Computed values

Q: What does HSE06 give for Pd1 Si2 (space group Fm-3m) (at the lattice parameters of NiSi2)?
A: The density of electronic states g(E) within roughly 0.2 eV on either side of the Fermi level is 0.216 states/eV per atom and the average Fermi velocity is 7.399 10⁵ m/s.

Task: estimate the WC result for Pt (space group Fm-3m) (+2% [001] uniaxial strain).
Answer: volume 15 Å3/atom
In experiments on unstrained Pt (Fm-3m), the volume is 15.08 Å³/atom (diffraction).